Within r2SCAN, the Y-Ir compound Y₃Ir [Pnma] is found to have a lattice constant a of 7.244 Å, a lattice constant b of 9.291 Å, a lattice constant c of 6.458 Å, a density of 7.014 g/cm³, a mean distance to the nearest neighbour of 2.796 Å and a shortest distance between two atoms of 2.739 Å. Experiment gives it a = 7.247, b = 9.276, c = 6.404 Å (cementite Fe3C-type orthorhombic, Pnma setting, powder XRD, on the paper's own axes).
Within r2SCAN, a substitutional As impurity at the Ge site (next to 2 Ge and 6 Sc) in scandium digermanide [Cmcm] (sublattice concentration 1/36) is found to have a lattice constant a of 3.872 Å, a lattice constant b of 15.06 Å, a lattice constant c of 3.782 Å, a mean distance from the doped site to its 8 nearest neighbours of 2.799 Å and a change in volume per atom of -0.047 %.
Within r2SCAN, the Mg-Ti-Zn compound MgTiZn₂ [P4/mmm] is found to have a lattice constant a of 4.366 Å and a lattice constant c of 3.344 Å.
Within r2SCAN, ordered Sn₀.₆Si₀.₄ [Cm] is found to have a lattice constant a of 7.443 Å, a lattice constant b of 21.71 Å and a lattice constant c of 4.307 Å.
A substitutional Ti impurity at the Zr site in cubic zirconium vanadate [Pa3̄] (sublattice concentration 1/4) was studied in r2SCAN, where its lattice constant a equals 8.820 Å, its mean distance from the doped site to its 6 nearest neighbours equals 1.943 Å and its change in volume per atom equals -3.132 %.
Within r2SCAN, the Mo-Cr compound MoCr₂ [P6₃/mmc] is found to have a lattice constant a of 4.782 Å and a lattice constant c of 7.845 Å.
Sc6InS4 [P21/m] was studied in r2SCAN, where its lattice constant a equals 3.684 Å, its lattice constant b equals 18.89 Å and its lattice constant c equals 6.421 Å.
A substitutional As impurity at the N site in Zr₆NO [R3̄] (sublattice concentration 1/4) was studied in r2SCAN, where its lattice constant a equals 5.695 Å, its lattice constant c equals 16.02 Å, its mean distance from the doped site to its 6 nearest neighbours equals 2.568 Å and its change in volume per atom equals 3.480 %.
Within r2SCAN, a substitutional Pt impurity at the Cu site (next to 7 Cu, 2 Ni and 3 Zn) in Ni-Cu-Zn compound NiCu₇Zn₄ [P1̄] (sublattice concentration 1/14) is found to have a lattice constant a of 4.516 Å, a lattice constant b of 5.139 Å, a lattice constant c of 6.799 Å, a mean distance from the doped site to its 12 nearest neighbours of 2.608 Å and a change in volume per atom of 1.590 %.
Within r2SCAN+D3(BJ), ordered GaTe₀.₆₂₅S₀.₃₇₅ [P3m1] is found to have a lattice constant a of 3.901 Å and a lattice constant c of 32.76 Å.
Co substituting for Ni (next to 2 In, 6 Ni and 3 Sb) in Ni6In2SnSb [P-6m2] (1 in 24) was studied in r2SCAN, where its lattice constant a equals 4.151 Å, its lattice constant c equals 10.29 Å, its mean distance from the doped site to its 11 nearest neighbours equals 2.601 Å and its change in volume per atom equals -0.098 %.
Within r2SCAN, hafnium titanium aluminum carbide (HfTi₅AlC₃) [R3m] is found to have a lattice constant a of 3.068 Å and a lattice constant c of 50.51 Å.
Within r2SCAN, Li substituting for Ta in TaSi2 [P3212] (1 in 9) is found to have a lattice constant a of 4.754 Å, a lattice constant c of 6.597 Å, a mean distance from the doped site to its 10 nearest neighbours of 2.673 Å and a change in volume per atom of -0.278 %.
Within r2SCAN, a substitutional In impurity at the Si site in strontium palladium gold silicide (SrPdAuSi₂) [I4̄m2] (sublattice concentration 1/10) is found to have a lattice constant a of 4.433 Å, a lattice constant c of 10.02 Å, a mean distance from the doped site to its 5 nearest neighbours of 2.788 Å and a change in volume per atom of 3.098 %.
A substitutional S impurity at the N site (next to 1 Al and 2 Si) in SrAlSiN₃ [P2₁] (sublattice concentration 1/24) was studied in r2SCAN, where its lattice constant a equals 5.773 Å, its lattice constant b equals 5.216 Å, its lattice constant c equals 5.738 Å, its mean distance from the doped site to its 3 nearest neighbours equals 2.221 Å and its change in volume per atom equals 2.676 %.
Li2PdSb [F-43m] was studied in r2SCAN, where its lattice constant a equals 6.343 Å.
Within r2SCAN, a substitutional Be impurity at the Si site in ε-FeSi-type nickel monosilicide (25% Be substitution) is found to have a lattice constant a of 4.381 Å, a mean distance from the doped site to its 7 nearest neighbours of 2.349 Å and a change in volume per atom of -5.556 %.
potassium terbium sulfide (KTbS₂) [R3̄m] was studied in PBEsol, where its lattice constant a equals 4.014 Å and its lattice constant c equals 21.71 Å. Experimentally, KTbS2 (R-3m) has a = 4.051, c = 21.87 Å (α-NaFeO2 type, X-ray diffraction).
ordered SnS₀.₅Se₀.₅ [R3m] was studied in rVV10, where its lattice constant a equals 4.106 Å and its lattice constant c equals 23.47 Å.
Cl substituting for O (2-fold site) in TiO2 [I4/m] (1 in 24) was studied in r2SCAN, where its lattice constant a equals 8.800 Å, its lattice constant c equals 3.777 Å, its mean distance from the doped site to its 2 nearest neighbours equals 2.301 Å and its change in volume per atom equals 2.670 %.
Within PBEsol, a substitutional C impurity at the N site in Rb₂TeN₂ [C2/c] (sublattice concentration 1/12) is found to have a lattice constant a of 10.42 Å, a lattice constant b of 6.018 Å, a lattice constant c of 10.42 Å, a mean distance from the doped site to its nearest neighbour of 1.178 Å and a change in volume per atom of 0.372 %.
Ba₂AuTe₂F₂ [P4̄m2] was studied in r2SCAN, where its lattice constant a equals 4.629 Å and its lattice constant c equals 8.733 Å.
A substitutional Pt impurity at the Ni site in Sr-Ni-Zn compound SrNi₂Zn₃ [P6/mmm] (sublattice concentration 1/12) was studied in r2SCAN, where its lattice constant a equals 5.431 Å, its lattice constant c equals 3.889 Å, its mean distance from the doped site to its 6 nearest neighbours equals 2.565 Å and its change in volume per atom equals 1.129 %.
Within r2SCAN, titanium rhodium nickel boride (Ti₂Rh₄Ni₂B) [I4/mmm] is found to have a lattice constant a of 5.547 Å, a lattice constant c of 7.374 Å, a density of 9.302 g/cm³, a mean distance to the nearest neighbour of 2.136 Å and a shortest distance between two atoms of 1.918 Å.